Calculated properties

r2SCAN predicts that rhodium vanadate (Cm, no. 8) has a magnetic moment of 0.00 μB per atom.

r2SCAN predicts that Lu2Mn3RuSi4 (C2/m) has a calculated energy band gap of 0.00 eV.

r²SCAN+rVV10 gives KCuSe (P63/mmc) a calculated energy band gap of 0.64 eV.

PBE gives ReB2-type manganese diboride (no spin) a density ρ of 5.49 g cm⁻³, a cohesive energy of the solid of 5.83 eV atom⁻¹ and a DOS at the Fermi level of 0.32 per eV per atom. As measured, MnB2 (hexagonal, P6/mmm) has a density of 5.3 g/cm³ (298 K).

PBE predicts that CrSO₄F (C2/c, no. 15) has a formation energy per atom of -1.71 eV atom⁻¹.

r²SCAN+rVV10 gives Ag3SCl (R3) a density ρ of 6.17 g cm⁻³, an E_hull (compound itself excluded from the hull) of 34 meV/atom and a cohesive energy of the solid of 3.09 eV atom⁻¹.

r²SCAN+U gives MnTlRbF₅ (Pmmm, no. 47) a formation energy per atom of -2.70 eV atom⁻¹.

rev-vdW-DF2 predicts that copper(I) bromide (P3₁21, no. 152) has a magnetic moment of 0.00 μB per atom.

r²SCAN+rVV10 gives MnRb₂F₅ (P4/mmm, no. 123) a magnetic moment of 0.00 μB per atom.

PBEsol gives Co₆Fe₃Pr₂Si₉ (I4/mmm, no. 139) a formation energy per atom of -0.71 eV atom⁻¹.

r2SCAN predicts that Na₃BF₆ (C2/m, no. 12) has a volume per atom of 12.9 A^3/atom.

r2SCAN predicts that Sc3NiSi5 (Cmmm) has a volume per atom of 16.4 A^3/atom.

PBE gives Pt2Ga (Pnma) a density ρ of 16.64 g cm⁻³, an E_hull (compound itself excluded from the hull) of -7 meV/atom, a cohesive energy of the solid of 5.10 eV atom⁻¹ and a DOS at the Fermi level of 0.40 per eV per atom.

PBE predicts that AlIr₂Y₆ (Immm, no. 71) has a density ρ of 6.75 g cm⁻³, an E_hull (compound itself excluded from the hull) of 20 meV/atom, a cohesive energy of the solid of 5.39 eV atom⁻¹ and a DOS at the Fermi level of 0.82 per eV per atom.

r2SCAN gives Ni₂CoTi (P6₃/mmc, no. 194) a highest magnetic moment on any atom of 1.10 μB, a saturation magnetisation μ_0M_s of 0.22 T, an absolute value of the spin polarization at E_F of 82 % and an energy change from FM to the most stable non-FM ordering of 17 meV per magnetic atom.

r²SCAN+U predicts that FeCuLaSrO₅ (Pmmm, no. 47) has a volume per atom of 12.8 A^3/atom.

HSE06 gives NaMgSb (F-43m) a calculated energy band gap of 1.84 eV.

HSEsol predicts that Ag₂TeS₃ (Cc, no. 9) has a volume per atom of 22.7 A^3/atom. Experiment gives Ag2TeS3 (Cc) a volume of 22.90 Å³/atom (diffraction).

r2SCAN predicts that SrRh2As2 (I4/mmm) has a calculated energy band gap of 0.00 eV.

r2SCAN predicts that Ti₃AlN₅ (Cm, no. 8) has a density ρ of 4.39 g cm⁻³ and a cohesive energy of the solid of 6.18 eV atom⁻¹.

r²SCAN+U predicts that MnMgF₄ (I4₁md, no. 109) has a maximum altermagnetic spin splitting of 0.25 eV, a mean altermagnetic band splitting of 0.060 eV and an E(lowest non-altermagnetic order) − E(lowest altermagnetic order) of 4.4 meV per magnetic atom.

HSE06 gives YLiS₂ (R3̄m, no. 166) a calculated minimum direct band gap of 3.98 eV.

r2SCAN gives Mn₂F₅ (C2/c, no. 15) a magnetic moment of 0.00 μB per atom.

r2SCAN gives rock-salt HfC (Fm-3m) (no spin) a formation energy per atom of -1.09 eV atom⁻¹. Experimentally, HfC (B1, Fm-3m) has a formation enthalpy of -230.3 kJ/mol (298 K).